Calculated properties

tetragonal Hf₂NbN₃ (I4/mmm, #139), +1.2% strain applied along the [001] axis by MACE-MPA-0 (machine-learned potential) => mean atomic volume 12 Å^3/atom
NiInSn (P3m1) by DFT (LDA) => mean atomic volume 19 Å^3/atom
orthorhombic Zr₂WVO₈ (Cmmm, #65) by DFT-r2SCAN => mean atomic volume 12 Å^3/atom
orthorhombic ordered Ga₀.₅Al₀.₅As (C222, #21), (010) biaxial strain, ε = +3% by PET-OMAD-S (machine-learned potential) => mean atomic volume 23 Å^3/atom
trigonal silicon carbide (P3m1, #156) by PET-MAD-S 1.6 (machine-learned potential) => mean atomic volume 11 Å^3/atom [measured: SiC (24-layer polytype, R3m): volume 10.37 Å³/atom (diffraction)]
Sc5Al2Sb7 (C2/m) by DFT-r2SCAN => mean atomic volume 25 Å^3/atom
InGaN2 (P3m1), +1.5% biaxial strain in the (0001) plane by GFN1-xTB (tight binding) => mean atomic volume 15 Å^3/atom
orthorhombic AlGa₂N₃ (Imm2, #44), (001) biaxial strain, ε = +0.5% by DFT-PBEsol => mean atomic volume 11 Å^3/atom
SnSi2 (I-4m2), +0.8% biaxial strain in the (110) plane by DFT-r2SCAN => mean atomic volume 25 Å^3/atom
trigonal SnCdHgSe₃ (P3m1, #156) by DFT-PBEsol => mean atomic volume 31 Å^3/atom
trigonal ZrGeSi₂O₈ (P3, #143) by rigid-ion Morse (force field) => mean atomic volume 20 Å^3/atom
SrO (P63/mmc), started as wurtzite by rigid-ion Morse (force field) => mean atomic volume 21 Å^3/atom [measured: SrO (Fm-3m): volume 17.01 Å³/atom (diffraction)]
HfZrTi2N4 (F222) by MACE-MPA-0 (machine-learned potential) => mean atomic volume 11 Å^3/atom
monoclinic Ti₂Nb₃VN₆ (Cm, #8), (001) biaxial strain, ε = -3% by DFT-PBE => mean atomic volume 10 Å^3/atom
orthorhombic Ag₄AuCuSn₂ (Amm2, #38) by DFT (LDA) => mean atomic volume 17 Å^3/atom
hexagonal ScMg₂Se₃F (P-6m2, #187) by rSCAN => mean atomic volume 18 Å^3/atom